Computed values

inverse spinel zinc orthostannate (Imma, orthorhombic)
functional: r²SCANh
calculated bandgap energy: 2.57 eV

Bi8ZrSi7O28 (Cm, monoclinic)
functional: r²SCANh
calculated bandgap energy: 3.41 eV

Bi2Sn3Te6 (R-3m, rhombohedral)
functional: HSE06
calculated bandgap energy: 0.57 eV

ScAlCO (R-3m, rhombohedral)
functional: HSE06
calculated bandgap energy: 1.19 eV

TiGe16Si15S48 (P1)
functional: HSE06
calculated bandgap energy: 2.31 eV

zinc-blende GeSi (F-43m)
functional: HSE06
calculated bandgap energy: 1.08 eV
experimental value: Si0.5Ge0.5 (alloy, amorphous): optical gap = 1.45 eV (film, hydrogenated a-Si,Ge:H, about 50 at.% Ge, glow discharge, Tauc plot)

GeAs2Se4 (R-3m, rhombohedral)
functional: HSE06
calculated bandgap energy: 0.67 eV

BiZrO4 (P2/c, monoclinic)
functional: G0W0 with spin-orbit coupling
calculated bandgap energy: 1.06 eV

MgHgO2 (R-3m)
functional: HSE06
calculated bandgap energy: 3.30 eV

ordered Mg0.8Hg0.2S (I-4, tetragonal)
functional: HSE06
calculated bandgap energy: 3.43 eV

Tl2AsF5 (Cm, monoclinic)
functional: HSE06
calculated bandgap energy: 4.69 eV

ordered GeTe0.5Se0.5 (Cm, monoclinic), spin-unpolarized
functional: r²SCAN
calculated bandgap energy: 0.61 eV

Na2SbBr5 (C2, monoclinic)
functional: r²SCAN+rVV10
calculated bandgap energy: 1.60 eV

BaAg2GeS4 (I-42m, tetragonal)
functional: DD-r²SCANH with spin-orbit coupling
calculated bandgap energy: 2.09 eV
experimental value: band gap = 2.02 eV (tetragonal)

Cs2LiVO4 (Cmc21)
functional: HSE06
calculated bandgap energy: 5.63 eV
experimental value: band gap = 3.7 eV (orthorhombic Cmc21, powder, UV-vis-NIR diffuse reflectance)

BaMn2Ru4O11 (P63mc)
functional: r²SCAN
calculated bandgap energy: 0.00 eV